Computed values

CaAg2Ga (R-3m), (10-10) surface, 6.5 Å film; r2SCAN+D3(BJ); calculated E$_{g}$: 0.00 eV
orthorhombic CuHf$_{2}$Si$_{4}$ (Cmcm), (001) facet, film 5.5 angstroms in thickness; r²SCAN; calculated E$_{g}$: 0.00 eV
tetragonal Ni$_{3}$Sn (I4/mmm), (100) facet, film 7.5 angstroms in thickness; HSE; calculated E$_{g}$: 0.00 eV; vs experiment: bulk Ni3Sn (P63/mmc): band gap = 0 eV (a metal, no gap)
Sm-type metallic lithium, (0001) facet, film 7.4 angstroms in thickness; BLYP; calculated E$_{g}$: 0.00 eV; vs experiment: bulk Li (R-3m): band gap = 0 eV (a metal, no gap)